Simulation summary

r2SCAN+rVV10 gives triclinic In₂AlI₇ (P1) an average volume per atom of 43.1 Å3/atom.
r2SCAN+rVV10 gives trigonal Y₂CI (P3̄m1) a D_calc of 5.17 g/cm3, an atomization energy per atom of 5.35 eV/atom and a DOS at the Fermi level of 0.274 per eV per atom.
r²SCAN gives LaEu2Pt7B2 (R-3m) a net spin moment of 0.00 Bohr magnetons per atom.
r²SCAN gives CuAuO2 (C2/m) a formation enthalpy of -0.46 eV/atom.
r²SCAN predicts that Zr2GaAl3 (P63/mmc) has a net spin moment of 0.00 Bohr magnetons per atom.
GGA-PBE predicts that alpha-NaSbS₂ has a calculated minimum vertical gap between the valence and conduction bands of 1.01 eV. In experiments on NaSbS2 (alloy, Fm-3m), the smallest direct gap is 2.0 eV (film, optical absorption).
r²SCAN gives tetragonal Eu₂AlO₃N (I4mm) a formation enthalpy of -2.68 eV/atom.
r2SCAN+rVV10 predicts that CsCuCl2 (I4/mcm) has an average volume per atom of 31.4 Å3/atom.
r2SCAN+U gives NaLaVO4 (P4/nmm) a formation enthalpy of -2.85 eV/atom.
G0W0 with spin-orbit coupling gives cubic Cs₂NaLuI₆ (Fm3̄m) a calculated band-gap energy of 5.52 eV.
r²SCAN predicts that trigonal Ni₈Fe₃S₁₂ (P3̄1m) has a net spin moment of 0.26 Bohr magnetons per atom.
r2SCAN+U predicts that AlVO4 (F-43m) (no spin) has a D_calc of 1.88 g/cm3.
r2SCAN+D3 gives H4P2O3Cl2 (P1) an average volume per atom of 16.4 Å3/atom.
r²SCAN gives Ni6Al7 (R-3m) a formation enthalpy of -0.65 eV/atom.
r²SCAN gives orthorhombic Ra₃AsAt₃ (Pmmm) an average volume per atom of 52.9 Å3/atom.
r²SCAN predicts that Ca3(CO2)(SO4)3 (C222) has an average volume per atom of 12.9 Å3/atom.